Simulation summary

Task: estimate the GGA-PBEsol result for alpha-NiS [P63/mmc] (+1% biaxial strain in the (0001) plane) (remark: without LO-TO splitting).
Answer: highest-frequency Γ mode without LO–TO splitting 287 cm⁻¹
As measured, unstrained NiS (R3m) has a highest zone-centre phonon of 370 cm⁻¹ (Raman).

Q: What does r²SCAN+rVV10 give for orthorhombic GeSb2Se2Te2 [Imm2, no. 44]?
A: The calculated VBM–CBM gap is 0.00 eV.

Task: estimate the GGA-PBE result for HfZr3S8 [P1] (-2.4% uniaxial strain along [100]).
Answer: hole effective mass mh* harmonically averaged over directions 0.443 m_e, energy relative to the unstrained structure 2.989 meV per atom and uniaxial normal stress (compression negative) -1.764 GPa

Task: estimate the GGA-PBE result for trigonal Mo2WZr3N6 [P3m1, no. 156] (pressurized to 20 GPa).
Answer: DOS within ~0.4 eV of EF 0.416 states/eV per atom

Task: estimate the GGA-PBEsol result for cubic CoAl [Pm-3m, no. 221] (cell parameters taken from TiCo).
Answer: bulk modulus B0 112 GPa
Measurements on unstrained CoAl (CsCl type, Pm-3m) find a bulk modulus of 162 GPa.

Task: estimate the PBE+D3(BJ) result for orthorhombic ZnMgO2 [Pmma, no. 51].
Answer: length of lattice vector a 4.317 Å, b 3.489 Å, lattice parameter c 6.006 Å, ρ 4.467 g/cm^3, average nearest-neighbor distance ⟨dNN⟩ 2.001 Å and shortest O–neighbor distance in the first coordination shell 1.992 Å

Task: estimate the LDA result for hexagonal CuNi4La [P-6m2, no. 187].
Answer: DOS within ~0.2 eV of EF 1.022 states/eV per atom and highest spin magnetic moment among all atomic sites 0.000 μB

Q: What does HSE06@PBE give for orthorhombic MoW3S8 [Pmm2, no. 25]?
A: The calculated VBM–CBM gap is 1.41 eV.
As measured, Mo0.25W0.75S2 (alloy, P63/mmc) has a band gap of 2.27 eV (1 layer, 300 K, scanning tunnelling spectroscopy).